Simulation summary

compound	symmetry	system	functional	remark	result	experiment
chromium(III) chloride	R-3c	in the unit cell of MoCl3	r²SCAN	-	net magnetic moment μ 0.0 μB/atom	unstrained CrCl3 (R-3): saturation moment per atom 0.72 μB (in a saturating field, magnetometry)
Zn5S3SeTe	R3m	-	HSE12s	-	calculated lowest direct bandgap 1.240 eV	-
TiRuO3	R-3	-	PBEsol	without LO-TO splitting	highest-frequency Γ mode without LO–TO splitting 613 cm^-1	-
Cs2Ag2Cd2Te3Se	C2	-	r²SCAN	-	volume per atom 33 Å3/atom	-
intermetallic BaPd2Sn	C2/m	-	HSE06	-	volume per atom 26 Å3/atom	-
Zr4C3O	Cmmm	-	r²SCAN	-	electron-phonon resistivity at 300 K 18 micro-ohm cm	-
yttrium silver selenide (YAgSe2)	P2/m	-	MACE-MPA-0 (machine-learned potential)	-	volume per atom 27 Å3/atom	-
intermetallic Ta2W3Mn	R-3m	in the unit cell of Ta2V3Mn	r²SCAN+rVV10	-	average DOS within approximately ±0.2 eV of the Fermi level 1.102 states/eV per atom	-
lanthanum zinc silicide (La2ZnSi)	Amm2	in the unit cell of La2AlSi	HSE12	-	calculated E_g 0.0 eV	-
SrCP2	R-3m	-	PBEsol	-	conduction-band effective mass 0.23 m₀	-
Ge3Si6C	Cm	uniaxially strained by +3% along [001], zero transverse strain	MACE-MPA-0 (machine-learned potential)	without LO-TO splitting	highest-frequency Γ mode without LO–TO splitting 447 cm^-1	-
CaBa2B2Se4S2	P-1	-	HSE06	-	frequency of the highest optical mode at Γ in the computed cell 842.2 cm^-1; excess enthalpy over a mechanical mixture of C2/m Ba2CaB2S6 and C2/m Ba2CaB2Se6 1.233 meV per atom	-